DFT results

Calculations on MgVO3 [Cmcm] with r2SCAN+rVV10 yield a highest spin magnetic moment among all atomic sites of 0.788 μB.

Calculations on the (10-10) face of K2UF6 [P-62m] (11.3 Å film) with GGA-PBEsol yield a highest spin magnetic moment among all atomic sites of 1.654 μB.

With HSE, we obtain for the (001) face of EuHfS3 [Pnma] (12.9 Å film) a highest spin magnetic moment among all atomic sites of 6.908 μB.

With r²SCAN, we obtain for the (11-20) face of BaOsF6 [R-3m] (11.3 Å film) a highest spin magnetic moment among all atomic sites of 1.190 μB.

With HSE, we obtain for Cs4CrSe3S [Cm] a highest spin magnetic moment among all atomic sites of 2.411 μB and an energy of mixing ΔE_mix (reference states: Cs4CrSe4 and Cs4CrS4, both in space group I-42m) of 0.301 meV/atom.

Calculations on the (0001) surface of CmCl3 [P63/m] (4.1 Å film) with HISS yield a highest spin magnetic moment among all atomic sites of 6.730 μB.

Calculations on the (100) face of AgNi2GaF8 [Cmmm] (10.0 Å film) with WC yield a highest spin magnetic moment among all atomic sites of 1.682 μB.

Calculations on the (10-10) surface of CdCo2F6 [P-31m] (17.9 Å film) with HSE yield a highest spin magnetic moment among all atomic sites of 2.738 μB.

Calculations on substitutional hydrogen on the oxygen site (site 2 of 2) in a sheet of MoO2Cl2 (1 in 8) with HSE (remark: doubtful: the result may have an error that comes from the set-up or the analysis) yield a highest spin magnetic moment among all atomic sites of 0.443 μB.

Calculations on MgZn2NiO4 [Cmmm] with PBEsol+U yield a highest spin magnetic moment among all atomic sites of 1.743 μB and an energy of mixing ΔE_mix (reference states: Mg3NiO4 and Zn3NiO4, both in space group Cmmm) of -4.191 meV/atom.

With SOGGA, we obtain for substitutional arsenic on the sulfur site (site 1 of 4) in CsCrP2S7 [C2] (1 in 28) a highest spin magnetic moment among all atomic sites of 2.805 μB.

Calculations on Co2AgCu [I4/mmm] with HSE (remark: doubtful: the cells may be in different spin or electronic states, so their differences needn't come from the stated change) yield a highest spin magnetic moment among all atomic sites of 2.217 μB.

With GGA-PBEsol, we obtain for a neutral native oxygen interstitial in Ag3MnP2O8 [P-1] (42-atom cell) a highest spin magnetic moment among all atomic sites of 3.323 μB.

With r2SCAN+rVV10, we obtain for Mg7NiO8 [P4/mmm] a highest spin magnetic moment among all atomic sites of 1.689 μB.

Calculations on a (001)-oriented slab of CaIrO3 (about 10 Å thick, with Se for the outermost O) with HSE yield a highest spin magnetic moment among all atomic sites of 0.530 μB.

Calculations on Li6CuB4O10 [P1] with GGA-PBEsol yield a highest spin magnetic moment among all atomic sites of 0.605 μB.

With r²SCAN, we obtain for P substituting for Se in NaHSe [Ama2] (1 in 16) (remark: doubtful: the result may have an error that comes from the set-up or the analysis) a highest spin magnetic moment among all atomic sites of 0.115 μB.

With HSE, we obtain for Ni2Mo3O8 [P63mc] (remark: doubtful: a label or description may not fit the structure that was computed) a highest spin magnetic moment among all atomic sites of 1.723 μB. Experimentally, Ni2Mo3O8 (P63mc) has an ordered moment of 1.1 μB (hexagonal, polar honeycomb M2Mo3O8 type, single crystal, for Ni, 2 K, single-crystal neutron diffraction).

Calculations on CuTiO3 [P-1] with mBEEF yield a highest spin magnetic moment among all atomic sites of 0.666 μB.

Calculations on CeTe2 [P4/nmm] with PBEsol+SOC yield a highest spin magnetic moment among all atomic sites of 0.745 μB and a maximum absolute local orbital moment of 1.044 μB. Experiment gives it an ordered moment of 0.98 μB (for Ce, neutron powder diffraction).

With rev-vdW-DF2, we obtain for NaLiMn3Te4 [Cm] a highest spin magnetic moment among all atomic sites of 4.202 μB.

Calculations on H6CoN2Cl2 [Imma] with WC yield a highest spin magnetic moment among all atomic sites of 0.859 μB.

With rVV10, we obtain for CrGaSe3 [P-1] a highest spin magnetic moment among all atomic sites of 2.925 μB.

Calculations on CrF5 [Pbcm] with optB88-vdW yield a highest spin magnetic moment among all atomic sites of 0.904 μB.